crystal, space group, theory, volume per atom [Å3/atom], experiment
Ti2Cu3, "P4/nmm, tetragonal", PBE, 13.9, volume 13.67 Å³/atom (diffraction)